DFT results

## orthorhombic NaBeN (space group Cmce, #64)
HSE06 results
calculated electronic band gap: 2.4 eV

## trigonal YbMg<sub>2</sub>Bi<sub>2</sub> (space group P-3m1, #164)
HSE06 results
calculated electronic band gap: 0.8 eV
experimental value: band gap = 0.3 eV (powder, thermal gap from Arrhenius fit of intrinsic resistivity)

## rhombohedral Sr<sub>2</sub>NiRh (space group R3m, #160)
r2SCAN+rVV10 results
calculated electronic band gap: 0.0 eV

## monoclinic Rb<sub>4</sub>P<sub>2</sub>S<sub>6</sub>·6H<sub>2</sub>O (space group P2<sub>1</sub>/c, #14)
HSE06 results
calculated electronic band gap: 4.5 eV

## Ca2O(OH)2 (space group P-3m1)
HSE06 results
calculated electronic band gap: 5.7 eV

## Br4I2U (space group P-1, #2)
r2SCAN+rVV10 results
calculated electronic band gap: 0.7 eV

## MoTeO6 (space group R-3)
HSE06 results
calculated electronic band gap: 2.9 eV

## monoclinic SrAgCrF<sub>6</sub> (space group P2<sub>1</sub>/c, #14)
r2SCAN+U results
calculated electronic band gap: 3.5 eV

## monoclinic Ba<sub>2</sub>PmPaAs<sub>4</sub> (space group P2/m, #10)
HSE06 results
remark: 4f levels left out
calculated electronic band gap: 0.4 eV

## Ca3Sn4Te8 (space group C2/m)
HSE06 results
calculated electronic band gap: 0.0 eV

## monoclinic K<sub>2</sub>Cu<sub>2</sub>NpTe<sub>4</sub> (space group C2/m, #12)
HSE06 results
calculated electronic band gap: 0.6 eV

## trigonal NaSmMgCl<sub>6</sub> (space group P-31c, #163)
HSE06 results
remark: 4f levels left out
calculated electronic band gap: 6.2 eV

## C11H16Cl2N2O2Zn (space group P-1)
HSE06 results
calculated electronic band gap: 3.5 eV

## orthorhombic VNiPt (space group Pmmm, #47)
r2SCAN results
calculated electronic band gap: 0.0 eV

## rhombohedral Li<sub>4</sub>MnPu<sub>3</sub>Se<sub>8</sub> (space group R-3m, #166)
r2SCAN results
calculated electronic band gap: 0.0 eV

## tetragonal Mg<sub>2</sub>In<sub>8</sub>Al (space group P4/mmm, #123)
r2SCAN results
calculated electronic band gap: 0.0 eV